GaPO4 (I41) | an optimally tuned hybrid with spin-orbit coupling | calculated VBM–CBM gap: 7.63 eV [observed: GaPO4 (P3121): band gap = 7.1 eV]
LiFeAlH$_{6}$ (P31c), (10-11) slab, nonmagnetic calculation | r2SCAN (remark: perhaps lowered by a distortion) | surface energy: 0.83 J m⁻²
BaCu$_{2}$S$_{2}$ (I4/mmm) | HSE06 | calculated direct band gap: 1.44 eV [observed: BaCu2S2 (α, Pnma): band gap = 2.3 eV]
AlSi$_{2}$Bi (Pmm2) | r2SCAN+rVV10 | density: 5.53 g/cm3 | decomposition energy (negative if stable): 73 meV atom⁻¹ | E$_{coh}$: 3.91 eV/atom | DOS at the Fermi level: 0.25 per eV per atom